Computed values

At the r2SCAN level, HfZrAu2 (space group P4mm) shows a computed energy band gap of 0.00 eV. Experiment gives ZrSSe (alloy, P-3m1) a band gap of 1.32 eV (optical absorption). According to PBEsol, ZrSSe (space group Pnma) has a computed energy band gap of 0.60 eV.